With HSE06, we obtain for cubic perovskite CaSnO3 [Pm-3m, No. 221] a calculated energy gap of 3.01 eV. Experiment gives CaSnO3 (perovskite, Pnma) an optical gap of 4.44 eV.
With HSE03, we obtain for a sheet of NiClI (+1% biaxial strain in its plane) a calculated energy gap of 1.93 eV.
With HSE06@PBE, we obtain for Al2PAs [P3m1] (+3.6% biaxial strain in the (0001) plane, other dimensions held) a calculated energy gap of 2.09 eV.
With HSE06@PBE, we obtain for zinc-blende AlAs [F-43m] (+2.25% biaxial strain in the (001) plane) a calculated energy gap of 1.83 eV. Experiment gives unstrained AlAs (cubic, F-43m) a band gap of 2.16 eV (indirect).
Calculations on Co6ZrSiGe5 [P6mm, No. 183] (+3% equibiaxial strain in (0001), other strain components zero) with LAK yield a calculated energy gap of 0.00 eV.
Calculations on SrSc2NbO6 [R32, No. 155] (at a pressure of 1.5 GPa) with PBEsol yield a calculated energy gap of 0.00 eV.
With PBEsol, we obtain for ordered Mg0.75Cd0.25O [Pm-3m, No. 221] (-2% equibiaxial strain in (001)) a calculated energy gap of 0.95 eV.
With PBE, we obtain for NiCuIn4 [I422] (on the lattice of AgCuIn4) a calculated energy gap of 0.00 eV.
With B3LYP, we obtain for cubic BaTiO3 [Pm-3m, No. 221] (+1% equibiaxial strain in (001)) a calculated energy gap of 3.25 eV. In experiments on unstrained BaTiO3 (Pm-3m), the band gap is 3.41 eV (thermal gap from high-temperature equilibrium conductivity (above 600 C), conductivity minimum vs PO2).
With PBEsol, we obtain for CaMn2Sb2 [P-3m1, No. 164] (at a pressure of 2 GPa) a calculated energy gap of 0.00 eV.
With LDA, we obtain for Fe2CO [R-3m, No. 166] (ferromagnetic (11-20) sheets with alternating magnetization) a calculated energy gap of 0.00 eV.
Calculations on CdZn5Se6 [P3m1, No. 156] with WC yield a calculated energy gap of 0.81 eV. When CdZn5Se6 (alloy, F-43m) is measured, the band gap is 2.43 eV (295 K, free-exciton photoluminescence).
With LDA, we obtain for GaBS2 [P-6m2, No. 187] (-2.4% equibiaxial strain in (0001)) a calculated energy gap of 0.75 eV.
Calculations on Pb3ZrSn2O9 [Cmm2, No. 35] (constrained to the Pb3ZrTi2O9 lattice) with PBE yield a calculated energy gap of 2.31 eV.
Calculations on Co4GeSi3 [R3] (-2.25% biaxial strain in the (0001) plane) with PBEsol yield a calculated energy gap of 0.00 eV.
With HSE06@PBE, we obtain for high-temperature clinoenstatite (MgSiO3) (+0.5% axial strain in the [100] direction) a calculated energy gap of 6.34 eV. As measured, unstrained MgSiO3 (enstatite, Pbca) has a band gap of 8.8 eV (300 K, normal-incidence specular reflectance).
Calculations on ordered Hg0.5Zn0.5S [P3m1, No. 156] (-1.5% axial strain in the [11-20] direction) with HSE06@PBE yield a calculated energy gap of 1.41 eV.
With HSE06@PBE, we obtain for HfPt2Se6 [C2/m, No. 12] a calculated energy gap of 0.55 eV.
With r2SCAN, we obtain for MgCuZn4O6 [P3m1, No. 156] a calculated energy gap of 0.00 eV.
With HSEsol, we obtain for TiGeO4 [Cmmm, No. 65] (+0.5% equibiaxial strain in (010)) a calculated energy gap of 2.76 eV.
With PBEsol, we obtain for ordered Ta0.5Nb0.5C [R-3m, No. 166] (at a pressure of 6 GPa) a calculated energy gap of 0.00 eV.
Calculations on half-Heusler HfCoBi with GW (G0W0@PBE) yield a calculated energy gap of 1.04 eV.
With PBE0, we obtain for Sr2NiTeO6 [I4/m, No. 87] (remark: not the ground state) a calculated energy gap of 3.98 eV. In the lab, Sr2NiTeO6 (C2/m) shows a band gap of 3.97 eV (powder, diffuse reflectance).
With PBE+D3(BJ), we obtain for chalcostibite-type CuSbSe2 (-1.2% equibiaxial strain in (010)) a calculated energy gap of 0.59 eV. Experiment gives unstrained CuSbSe2 (Pnma) an optical gap of 1.05 eV.